| Formula | Symmetry | Case | Functional | Remark | Result | experiment |
|---|---|---|---|---|---|---|
| PtSnSe4 | - | freestanding sheet, in-plane uniaxial ε = +2.4%, ⊥ shortest lattice translation | PBE0@PBE | - | calculated band gap 2.09 eV | - |
| WMoTe4 | - | sheet | rev-vdW-DF2 | - | ionization energy 4.16 eV | - |
| Cu4Ag2Ni | No. 107 | under 4 GPa | DFT (PBEsol) | - | density of states within about 0.2 eV of the Fermi level 0.349 states/eV per atom | - |
| Sb2SSeTe | R3m | - | PBE0 | doubtful: the step to a band edge, which was taken from another method's bands, may not hold here | calculated smallest direct gap 0.817 eV | - |
| Ca3S2Se | No. 187 | - | GW (G₀W₀@PBE) | - | calculated smallest direct gap 4.144 eV | - |
| Al2PtCo | No. 123 | lattice parameters set to CoNiAl2 values | LDA (VWN) | - | density of states within about 0.2 eV of the Fermi level 0.551 states/eV per atom; mean Fermi velocity 4.381 10⁵ m/s; spin polarisation near the Fermi level -7.95 %; largest spin moment on one atom 0.466 μB | - |
| CdSb | Pbca | -3% biaxial strain in the (010) plane | DFT (PBE) | doubtful | energy relative to the unstrained cell 10.93 meV/atom | - |
| SiO2 | P6222 | - | DFT-LDA | - | calculated smallest direct gap 5.455 eV | SiO2 (P42/mnm): optical gap = 8.75 eV (single crystal, 290 K, optical absorption threshold) |
| ReNbSi | No. 189 | - | DFT (PBEsol) | - | formation energy -0.56 eV/atom | - |
| WZ AlAs | - | lattice parameters set to GaAs values | DFT (PBEsol) | - | calculated smallest direct gap 1.760 eV | unstrained AlAs (zincblende, F-43m): smallest direct gap = 3.03 eV (300 K, excitonic gap, photoluminescence) |
| Be2Na2AsSb | No. 187 | - | DFT-LDA | - | volume 19.4 Å³/atom | - |
| SnNbS3Se | No. 156 | - | PBE+D3(BJ) | - | volume 21.4 Å³/atom | - |